Calculated properties

- Ga<sub>3</sub>InP<sub>2</sub>Sb<sub>2</sub> in R3m, rhombohedral, lattice fixed to that of InGa<sub>3</sub>As<sub>2</sub>Sb<sub>2</sub>: DFT-PBEsol (remark: without LO-TO splitting) highest optical phonon frequency at Γ 330 1/cm
- Ni<sub>4</sub>PtZr in F-43m, cubic, external pressure of 2.5 GPa: DFT-PBEsol (remark: without LO-TO splitting) highest optical phonon frequency at Γ 395 1/cm
- ZnCd<sub>2</sub>S<sub>2</sub>Te in I-4m2, tetragonal: SevenNet-l3i5 (machine-learned potential) (remark: without LO-TO splitting) highest optical phonon frequency at Γ 264 1/cm
- SnPbSc<sub>2</sub>O<sub>6</sub> in R3, rhombohedral, +3% equibiaxial strain in (0001): DFT-PBEsol (remark: without LO-TO splitting) highest optical phonon frequency at Γ 613 1/cm
- GaInSc<sub>2</sub>N<sub>4</sub> in R3m, rhombohedral: DFT-PBEsol (remark: without LO-TO splitting) highest optical phonon frequency at Γ 635 1/cm
- ZnLiAgTe<sub>2</sub> in P3m1, trigonal: DFT-PBEsol (remark: without LO-TO splitting) highest optical phonon frequency at Γ 308 1/cm
- PtPdCu2 in Fm-3m: EAM (force field) (remark: without LO-TO splitting) highest optical phonon frequency at Γ 216 1/cm
- CS2 in C2/c: rVV10 (remark: without LO-TO splitting) highest optical phonon frequency at Γ 1472 1/cm; vs lab value: CS2 (Cmce): highest zone-centre phonon = 1530 cm⁻¹ (ATR infrared)
- Ga<sub>2</sub>AuZr in P4/mmm, tetragonal: DFT-r2SCAN (remark: without LO-TO splitting) highest optical phonon frequency at Γ 224 1/cm
- NiPtCo<sub>2</sub>Cu<sub>2</sub> in P4/mmm, tetragonal: DFT-HSE06 (remark: doubtful; without LO-TO splitting) highest optical phonon frequency at Γ 234 1/cm
- PtSeTe in C2/m, monoclinic: r²SCAN+D3(BJ) (remark: without LO-TO splitting) highest optical phonon frequency at Γ 214 1/cm
- PdIr in P4/mmm, tetragonal: vdW-DF (remark: without LO-TO splitting) highest optical phonon frequency at Γ 186 1/cm
- Al<sub>7</sub>Ru in Cmmm, orthorhombic: PET-OMAD-S (machine-learned potential) (remark: without LO-TO splitting) highest optical phonon frequency at Γ 362 1/cm
- ZnAgIn<sub>2</sub> in Pm, monoclinic: DFT-r2SCAN (remark: without LO-TO splitting) highest optical phonon frequency at Γ 170 1/cm
- TiCrSi<sub>3</sub>C<sub>5</sub> in P3m1, trigonal, +1% equibiaxial strain in (0001): N12 (remark: without LO-TO splitting) highest optical phonon frequency at Γ 816 1/cm
- CrZnO<sub>3</sub> in R-3, rhombohedral: SevenNet-0 (machine-learned potential) (remark: without LO-TO splitting) highest optical phonon frequency at Γ 546 1/cm
- Zr3S2Se4 in R3, at 0.5 GPa: r²SCAN+D3(BJ) (remark: without LO-TO splitting) highest optical phonon frequency at Γ 308 1/cm
- cubic GaAs: bond-order (force field) (remark: without LO-TO splitting) highest optical phonon frequency at Γ 305 1/cm; vs lab value: highest zone-centre phonon = 269.1 cm⁻¹ (polycrystal, 295 K, micro-Raman)
- Zn<sub>3</sub>Hg<sub>2</sub>S<sub>2</sub>Te<sub>3</sub> in Imm2, orthorhombic, +2% [100] uniaxial strain, lateral dimensions fixed: DFT-r2SCAN (remark: without LO-TO splitting) highest optical phonon frequency at Γ 263 1/cm
- TbNaO<sub>2</sub> in I4<sub>1</sub>/amd, tetragonal, +1% (001) biaxial strain, out-of-plane dimension fixed: PET-OMat-S (machine-learned potential) (remark: without LO-TO splitting) highest optical phonon frequency at Γ 406 1/cm
- LaNi4Ag in F-43m: PET-OMat-S (machine-learned potential) (remark: without LO-TO splitting) highest optical phonon frequency at Γ 259 1/cm
- HfAlNaO<sub>4</sub> in I-4, tetragonal: MACE-MPA-0 (machine-learned potential) (remark: without LO-TO splitting) highest optical phonon frequency at Γ 805 1/cm
- RhLi in P-6m2, hexagonal: DFT-PBEsol (remark: without LO-TO splitting) highest optical phonon frequency at Γ 433 1/cm
- NiCoCu<sub>10</sub> in I4/mmm, tetragonal: DFT-PBEsol (remark: without LO-TO splitting) highest optical phonon frequency at Γ 272 1/cm
- AlTi<sub>4</sub>MgC<sub>2</sub> in P-6m2, hexagonal: MACE-MPA-0 (machine-learned potential) (remark: without LO-TO splitting) highest optical phonon frequency at Γ 550 1/cm
- Pt<sub>2</sub>Se<sub>3</sub>Te in P3m1, trigonal, external pressure of 2 GPa: rVV10 (remark: without LO-TO splitting) highest optical phonon frequency at Γ 203 1/cm
- Pd<sub>2</sub>NiMg in P4/mmm, tetragonal: DFT-HSE06 (remark: without LO-TO splitting) highest optical phonon frequency at Γ 291 1/cm
- sphalerite-type CdSe, -2% equibiaxial strain in (110): DFT-HSE06 (remark: without LO-TO splitting) highest optical phonon frequency at Γ 169 1/cm; vs lab value: unstrained CdSe (zincblende, F-43m): zone-centre TO phonon = 169 cm⁻¹ (300 K)
- KPd2H in Fd-3m: MACE-MPA-0 (machine-learned potential) (remark: without LO-TO splitting) highest optical phonon frequency at Γ 1111 1/cm
- SnRuNb<sub>6</sub> in Pm-3, cubic: DFT-HSE06 (remark: without LO-TO splitting) highest optical phonon frequency at Γ 267 1/cm
- Ni2GeO4 in Fd-3m, at 16 GPa: DFT-PBEsol (remark: without LO-TO splitting) highest optical phonon frequency at Γ 749 1/cm
- Ge<sub>2</sub>N<sub>2</sub>O in Cmc2<sub>1</sub>, orthorhombic, +2% strain applied along the [010] axis: DFT-PBEsol (remark: without LO-TO splitting) highest optical phonon frequency at Γ 880 1/cm